In the lab, MoTe2 (P63/mmc) shows a smallest direct gap of 1.06 eV (roughly, as the A exciton's energy, at an unstated temperature, by spectroscopic ellipsometry, on exfoliated multilayer flakes).
Task: estimate the HSE06@PBE result for 2H-MoTe2 (P63/mmc) (-2% biaxial strain in the (0001) plane).
Answer: theoretical E$_g$^dir 1.549 eV

Q: What does DFT-LDA give for K2NiF4-type Sr$_2$MnO$_4$ (under +1.12% shear between [100] and [001]) (remark: doubtful)?
A: The conduction-band effective mass is 0.39 m₀.

Q: What does PBE+U give for MgCr3Fe2O8 (Cm)?
A: The magnetic moment per atom is 0.43 μB per atom.

As measured, In2Ge2O7 (C2/m) has a volume of 12.54 Å³/atom (diffraction).
Q: What does MACE-MPA-0 (machine-learned potential) give for In$_2$Ge$_2$O$_7$ (Fd$\bar{3}$m)?
A: The volume is 10.9 Å³ per atom.

Task: estimate the DFT (PBE) result for W$_3$GeSi$_5$ (Fmm2).
Answer: volume 14.0 Å³ per atom

Experiment gives unstrained RuSi (β, B2, Pm-3m) a density of 8.5 g/cm³.
Q: What does DFT (PBE) give for B2 RuSi (-1% [110] uniaxial strain)?
A: The calculated density is 8.493 g/cc, the average nearest-neighbor distance ⟨d$_{NN}$⟩ is 2.527 Å, the minimum first-shell distance around Si is 2.527 Å, the longest Si–X distance (X = first-shell neighbor) is 2.555 Å and the strain averaged over the two transverse directions is 0.382 %.

Experimentally, unstrained NiFe (P4/mmm) has a volume of 11.49 Å³/atom (diffraction).
Task: estimate the DFT (PBEsol) result for L10 NiFe (P4/mmm) (-2% equibiaxial strain in (001)).
Answer: volume 10.6 Å³ per atom

Q: What does PET-OMat-S (machine-learned potential) give for Mg2PdZn (P4/mmm) (+1% uniaxial strain along [001]) (remark: without LO-TO splitting)?
A: The ω$_{max}$(Γ) is 271 1/cm.

Q: What does DFT (PBEsol) give for Ga$_5$As$_2$Sb$_3$ (R3m) (+1% equibiaxial strain in (0001))?
A: The lattice constant a is 4.245 Å, the lattice parameter c is 51.11 Å, the calculated density is 5.394 g/cc, the average nearest-neighbor distance ⟨d$_{NN}$⟩ is 2.548 Å, the minimum first-shell distance around Sb is 2.617 Å and the longest Sb–X distance (X = first-shell neighbor) is 2.656 Å.

Task: estimate the DFT (PBE) result for TaW$_3$Si$_8$ (I4/mmm) (+1% [001] uniaxial strain).
Answer: strain averaged over the two transverse directions -0.187 %

As measured, RbCl (Fm-3m) has a volume of 35.60 Å³/atom (diffraction).
Task: estimate the RPBE result for B2 RbCl.
Answer: volume 36.2 Å³ per atom

Task: estimate the r2SCAN meta-GGA result for Sn$_4$Ge$_4$SeTe$_7$ (Cm) (-2.25% equibiaxial strain in (100)).
Answer: lattice constant a 31.10 Å, unit cell dimension b 4.211 Å, lattice parameter c 7.336 Å, calculated density 6.024 g/cc, average nearest-neighbor distance ⟨d$_{NN}$⟩ 2.810 Å and minimum first-shell distance around Se 2.574 Å